First-principles data

[hybrid DFT (HSE06)] GeHfO3 (space group R3m), (11-20) surface, 5.8 Å film: average distance from each atom to its closest neighbor = 1.864 Å, z_max − z_min of the slab's atomic positions = 6.662 Å, minimum atomic pair distance r_min = 1.794 Å
[r2SCAN0] Cd2Hg2S2SeTe (space group Amm2) (remark: doubtful: it includes the strain energy of another functional's geometry): ΔE_mix vs. Amm2 Cd4S2SeTe and Amm2 Hg4S2SeTe = 1.874 meV per atom
[DFT-PBEsol] CoGa2 (space group I4/mmm), (100) surface, 4.0 Å film: γ_surf = 1.40 J/m^2
[r2SCAN+D3(BJ)] AsS (space group C2/m) (remark: doubtful: it relaxed to a cell whose proportions differ from the given one's by over 8%): cell volume per atom = 24.3 Å³ per atom; vs experiment: AsS (P21/c): volume 25.13 Å³/atom (293 K, diffraction)
[DFT (LDA)] Mg4NiRh (space group P4/mmm), neutral magnesium-on-rhodium antisite, 24-atom simulation cell: DOS within ~0.4 eV of EF = 0.435 states/eV per atom
[DFT (r2SCAN)] MgPSn, (100) surface slab, ~9 Å thick, indexed on the ordered crystal's axes: work function φ = 3.60 eV
[DFT (r2SCAN)] Pd5SnP (space group P4/mmm), Ge substituting for Sn, 1 in 4: energy of substitution = 0.70 eV
[DFT (r2SCAN)] GeN8Y6Zn (space group P-42m), neutral zinc-on-yttrium antisite (site 3 of 3), 32-atom simulation cell, with respect to the elemental phases: energy of formation = 5.01 eV
[HSEsol] Ca3OSi (space group Imma): calculated widest DOS gap near the Fermi level EF = 0.458 eV, calculated highest occupied to lowest unoccupied eigenvalue gap = 0.458 eV; vs experiment: band gap 0.87 eV (powder, diffuse reflectance)
[hybrid DFT (HSE06)] PdAgZnIn (space group F-43m): DOS within ~0.2 eV of EF = 0.233 states/eV per atom, Fermi velocity averaged over the Fermi surface = 15.02 10⁵ m/s
[hybrid DFT (HSE06)] Au3Cu4Rh (space group C2/m), (100) slab, 10.0 Å thick: work function φ = 4.81 eV
[DFT (r2SCAN)] NSc2Zn (space group Cmcm), (001) slab, 6.6 Å thick: work function φ = 3.43 eV
[DFT-PBEsol] Nb2PtTi (space group P42/mmc), neutral titanium-site vacancy, 32-atom simulation cell: DOS within ~0.4 eV of EF = 0.949 states/eV per atom
[DFT-PBEsol] Ca2SnTe3 (space group P-3m1), (10-10) slab, 11.6 Å thick: IP = 3.64 eV
[MS1] CuMo (space group P4/mmm): cell volume per atom = 13.5 Å³ per atom
[DFT-PBEsol] Co4Ir3Pt (space group P4mm): compression modulus = 288 GPa
[HISS] 3R-CuLaO2, molybdenum substitutional on copper, site fraction 1/8: calculated widest DOS gap near the Fermi level EF = 2.106 eV, calculated highest occupied to lowest unoccupied eigenvalue gap = 2.106 eV, total spin magnetic moment of the cell = 5 Bohr magnetons
[DFT (r2SCAN)] ZnBi2MnO6 (space group R3), neutral Bi vacancy (site 2 of 2), 30-atom cell: total spin magnetic moment of the cell = 6 Bohr magnetons, maximum local spin moment = 2.592 Bohr magnetons
[DFT-PBEsol] AsGa8P6Sb (space group Amm2) (remark: doubtful): relative permittivity εr (electronic contribution, averaged over directions) = 11.90, static refractive index n(0) averaged over directions = 3.449
[DFT-PBEsol] A15 Nb3Pt (space group Pm-3n), yttrium substitutional on niobium, site fraction 1/24: DOS within ~0.4 eV of EF = 1.023 states/eV per atom
[DFT (r2SCAN)] Co4Pd (space group P-3m1), (10-11) surface, 8.8 Å film: γ_surf = 2.09 J/m^2
[DFT (r2SCAN)] CSi6V10 (space group P-31m), neutral carbon-on-silicon antisite, 34-atom simulation cell, with respect to the elemental phases: energy of formation = 2.05 eV
[hybrid DFT (HSE06)] O2ScSn (space group R-3m), arsenic substitutional on tin, site fraction 1/7: energy of substitution = 0.76 eV
[DFT-PBEsol] hexagonal InN, neutral indium-site vacancy, 36-atom simulation cell: calculated highest occupied to lowest unoccupied eigenvalue gap = 0.000 eV